According to LDA, a neutral Au vacancy (site 3 of 5) in TaAu5 (space group Amm2) (36-atom cell, Ta-rich) (remark: doubtful: it includes the strain energy of another functional's geometry) has a formation energy of 1.41 eV.
According to HSE06, Te_Si in eulytite (Bi4Si3O12) (substitution level 1/6) has a calculated largest eigenvalue gap in the neighborhood of the Fermi level of 3.761 eV and a calculated gap between the highest occupied and lowest unoccupied levels of 3.761 eV. Measurements on undoped Bi4Si3O12 (I-43d) find an optical gap of 4.35 eV (single crystal, transmission cut-off wavelength).
At the r2SCAN level, LaScRhSi2 (space group I-4m2) shows a lattice parameter along the a axis of 4.199 angstrom, a unit-cell edge length c of 11.11 angstrom, a ρ_calc of 5.817 g/cm^3, an average distance from each atom to its closest neighbor of 2.661 angstrom and a min. internuclear distance of 2.434 angstrom.
At the rVV10 level, Te_Se^{0} (site 1 of 4) in trigonal Mn3Se4Te2 (space group P3m1, No. 156) (36-site supercell, all Δμ = 0 relative to the elemental phases) shows a formation energy of 0.40 eV.
According to r2SCAN, monoclinic In4Cu2Sr3(110) surface (space group C2/m, No. 12) (12.9 Å thick layer) (remark: doubtful: the cells may differ in a second way, such as a distortion that only some of them made, so their differences needn't come from the stated change) has an E_vac − E_F of 3.30 eV.
At the PBEsol level, Na2LaYTeS3 (space group Pm) (remark: doubtful) shows a harmonic average of the effective mass of holes over crystal directions of 0.615 mₑ.
At the PBEsol level, hexagonal ZrSc2O(10-10) surface (space group P63/mmc, No. 194) (13.6 Å thick layer) shows an E_vac − E_F of 3.05 eV.
According to DD-r2SCANH, Cd_Tl in monoclinic InTlK2O4 (space group P2/m, No. 10) (substitution level 1/6) has a calculated largest eigenvalue gap in the neighborhood of the Fermi level of 1.978 eV, a calculated gap between the highest occupied and lowest unoccupied levels of 1.241 eV, a total magnetization of the cell of 1 μ_B and a max. atomic spin moment m_s of 0.294 μ_B.
According to HSE12, tetragonal RhCaSb2 (space group P4/nmm, No. 129) has a calculated band gap E_g of 0.00 eV.
According to HSE06, P_O (site 1 of 2) in rhombohedral HfY2MgO6 (space group R3, No. 146) (substitution level 1/24) (remark: doubtful: the result may have an error that comes from the set-up or the analysis) has a mean distance between the dopant and its 4 nearest neighbours of 2.505 angstrom.
According to HSE06, the (010) surface of RbKS (space group Pnma) (9.9 Å film) has a VBM depth below vacuum of 3.62 eV.
According to MACE-MPA-0 (machine-learned potential), O_N in tetragonal Ta2ZrN (space group P4/nmm, No. 129) (substitution level 1/8) has a ΔE_sub of -1.31 eV.
According to PET-MAD-S 1.6 (machine-learned potential), tetragonal Ti5HfSi4 (space group P4/m, No. 83) has a heat of formation of -0.81 eV per atom.
According to PBEsol, Va_Mo^{0} (site 2 of 3) in tetragonal Mo3WN2 (space group P-4m2, No. 115) (24-site supercell, all Δμ = 0 relative to the elemental phases) has a formation energy of 1.60 eV.
According to MACE-MPA-0 (machine-learned potential), CrIr5 (space group Amm2) has a Debye temperature derived from elastic moduli of 404.2 K.
According to MACE-MPA-0 (machine-learned potential), La_Sr^{0} in orthorhombic Ti2LaSrO6 (space group Pmn21, No. 31) (40-site supercell, all Δμ = 0 relative to the elemental phases) has a formation energy of -0.35 eV.
At the PBEsol level, a film with its surfaces parallel to the (100) planes of AuWTa (approx. thickness 8 Å, Ag instead of the outermost Au) shows a density of states N(E) averaged over approximately E_F ± 0.2 eV of 0.765 states/eV per atom.
According to PBEsol, Al_Si (site 1 of 3) in monoclinic Ir3Y2Si5 (space group C2/c, No. 15) (substitution level 1/20) has a density of states N(E) averaged over approximately E_F ± 0.4 eV of 0.373 states/eV per atom.
According to PBEsol, monoclinic In4AsSb3(010) surface (space group C2/m, No. 12) (6.2 Å thick layer) (remark: doubtful) has a density of states N(E) averaged over approximately E_F ± 0.2 eV of 0.561 states/eV per atom.
At the r2SCAN level, Va_Pt^{0} (site 3 of 5) in tetragonal Pt14RhCr (space group P4/mmm, No. 123) (periodic cell with 32 atoms) shows a density of states N(E) averaged over approximately E_F ± 0.4 eV of 1.273 states/eV per atom, a spin polarisation near the Fermi level of 16.16 % and a max. atomic spin moment m_s of 3.186 μ_B.
At the PBEsol+D3 level, a neutral P-on-Al antisite (site 5 of 6) in Al3N2P (space group Cm) (36-atom cell, from the pure elements) (remark: doubtful: it includes the strain energy of another functional's geometry) shows a formation energy of 3.14 eV.
At the r2SCAN level, Sn_Al in tetragonal AlB2N2P (space group I-4m2, No. 119) (20% Sn-doped) shows a lattice parameter along the a axis of 3.155 angstrom, a unit-cell edge length c of 12.37 angstrom, a mean distance between the dopant and its 4 nearest neighbours of 2.030 angstrom and a volumetric strain based on volume per atom of 9.598 %.
According to r2SCAN, a (001) film of Au5Cu4 (about 7 Å thick, with Ag for the outermost Au) has an E_vac − E_F of 4.18 eV.
At the HSE06 level, rhombohedral Sn2Pd3Mg2(11-20) surface (space group R3m, No. 160) (4.5 Å thick layer) shows a density of states N(E) averaged over approximately E_F ± 0.2 eV of 0.316 states/eV per atom.
At the SevenNet-l3i5 (machine-learned potential) level, NaBaBO3 (space group C2/m) shows a V/N of 14.1 A^3/atom. Measurements on it find a volume of 13.52 Å³/atom (296 K, diffraction).
According to HSE06+D3(BJ), monoclinic Ta4SeS11 (space group Pm, No. 6) has a calculated band gap E_g of 0.43 eV.
According to HSE06, tetragonal WSi2C3 (space group I-4m2, No. 119) (remark: doubtful: it includes the strain energy of another functional's geometry) has a heat of formation of 0.31 eV per atom.
At the mTASK level, Rb_i^{0} in trigonal NaRbTeBr6 (space group P312, No. 149) (periodic cell with 27 atoms) shows a total magnetization of the cell of 1 μ_B and a max. atomic spin moment m_s of 0.174 μ_B.
At the HSE06 level, orthorhombic GaMg2SbN4 (space group Pmc21, No. 26) shows a calculated band gap E_g of 2.08 eV.
At the PBEsol level, Br_O (site 3 of 9) in triclinic Mo2Cu3O9 (space group P-1, No. 2) (substitution level 1/18) (remark: doubtful: the cells may be in different spin or electronic states, so their differences needn't come from the stated change) shows a ΔE_sub of 1.93 eV.
According to optB86b-vdW, orthorhombic Ag2TeS(110) surface (space group Cmc21, No. 36) (12.2 Å thick layer) has a density of states N(E) averaged over approximately E_F ± 0.2 eV of 0.145 states/eV per atom.
At the PBEsol level, Tl_Cd in monoclinic CdAg2SiSe2Te2 (space group C2, No. 5) (substitution level 1/4) shows a calculated gap between the highest occupied and lowest unoccupied levels of 0.000 eV.